Calculated properties

[r2SCAN] cuprite-type Ag₂O: volume = 17.9 Å³ per atom [experiment: volume = 17.50 Å³/atom (diffraction)]
[LDA] cubic PbTiO3 (Pm-3m), started as Pmmm (remark: doubtful: it includes the strain energy of another functional's geometry): energy relative to the Pm-3m structure = 0.07 meV/atom
[PBEsol] Nb₃ZrO₈ (Pmm2): computed band gap = 0.00 eV
[PET-MAD-S 1.6 (machine-learned potential)] GeSiCSn (Pmm2): volume = 18.1 Å³ per atom
[MACE-MPA-0 (machine-learned potential)] Pt₇FeNi₈ (Fmmm): bulk modulus = 222 GPa
[LDA] BiSbS3, sheet: mean in-plane Young's modulus of the sheet = 76.09 N/m
[PBE] ZrOSe (I-4m2), on the lattice of ZrOS: density of states within about 0.2 eV of the Fermi level = 0.075 states/eV per atom
[PBE] Cr2Fe2V2Si5 (Ibam): energy of formation = -0.44 eV per atom
[PET-OMat-S (machine-learned potential)] TaAl (P4/mmm), uniaxial strain ε = +1% along [001]: lowest optical phonon at the zone centre (negative if imaginary) = 211.0 cm⁻¹
[PBEsol] Hg4CdSeTe4 (R3m): volume = 33.5 Å³ per atom
[GW (G0W0 from LDA)] AgCuO (Cmme), uniaxial strain ε = +3.6% along [001] (remark: doubtful: the step to a band edge, which was taken from another method's bands, may not hold here): computed band gap = 0.91 eV
[PBE] Pb₂BiNbO₆ (P4/mmm): volume = 15.7 Å³ per atom
[PET-OMat-S (machine-learned potential)] GaB5N5P (P3m1) (remark: doubtful: it includes the strain energy of another functional's geometry): energy of formation = -0.34 eV per atom
[r2SCAN] HfSeTe, two-dimensional crystal, biaxial in-plane strain ε = +3%: computed smallest direct gap = 1.167 eV
[PBEsol] Co₄FePt₃ (I4/mmm), ε_biax = +3% in the (001) plane (remark: doubtful): energy relative to the unstrained cell = 19.35 meV/atom
[PBE] Ta₂Si (I4/mcm): density of states within about 0.2 eV of the Fermi level = 0.548 states/eV per atom
[PBE] SmLa (R-3m): density of states within about 0.2 eV of the Fermi level = 4.165 states/eV per atom, mean Fermi velocity = 1.176 10⁵ m/s, spin polarisation near the Fermi level = 67.24 %, largest spin moment on one atom = 5.791 μB
[PET-OMat-S (machine-learned potential)] VWN2 (Pmm2): bulk modulus = 355 GPa
[r2SCAN] BaHgGeSe₄ (Ama2), [001]–[010] shear strain: +1.8%: hole mass (harmonic mean over directions) = 0.777 m_e, energy relative to the unstrained cell = 0.652 meV/atom, shear stress = 0.373 GPa
[PBE] TaNbC₂ (P-6), ε_biax = -2.4% in the (0001) plane: density of states within about 0.4 eV of the Fermi level = 0.482 states/eV per atom
[GFN1-xTB (tight binding)] Co₄GeSi₃ (R3), ε_biax = -2% in the (10-10) plane: volume = 11.4 Å³ per atom
[PET-MAD-S 1.6 (machine-learned potential)] Nb₂CN (P4/nmm), uniaxial strain ε = +3% along [001]: energy relative to the unstrained cell = 13.06 meV/atom, uniaxial stress, positive in tension = 11.76 GPa
[PBEsol] HfZrSe4 (Cmmm): density = 6.332 g/cm³, mean distance to the nearest neighbour = 2.616 Å, lattice constant a = 9.012 Å, lattice constant b = 9.023 Å, lattice constant c = 3.777 Å, shortest distance from Zr to another atom = 2.623 Å
[LDA] TiMn₆Al₃As₃ (P-6m2) (remark: doubtful: it includes the strain energy of another functional's geometry): energy of formation = -0.25 eV per atom
[PBEsol] Ba₃Zr₃Sn₂C₂ (P-4m2): density of states within about 0.2 eV of the Fermi level = 0.625 states/eV per atom
[MACE-MPA-0 (machine-learned potential)] Cs2AuBiI6 (P4/mmm): bulk modulus = 15 GPa
[LDA] zinc-blende ZnS (F-43m) (remark: doubtful: it includes the strain energy of another functional's geometry): energy relative to the P63mc (form 1) structure = -2.15 meV/atom
[AM05] Pt₂Al₃ (P-3m1): volume = 15.9 Å³ per atom
[PBE] GeSe, two-dimensional crystal, biaxial in-plane strain ε = +1%: ionization potential = 4.68 eV
[PBEsol] RuMoGe₂Si₂ (Amm2) (remark: doubtful: it includes the strain energy of another functional's geometry): energy of formation = -0.24 eV per atom
[WC] RuFeSe₄ (P2/m): volume = 17.5 Å³ per atom
[PBE] Cd₂SeS (P-4m2), ε_biax = +1.5% in the (001) plane: volume = 27.9 Å³ per atom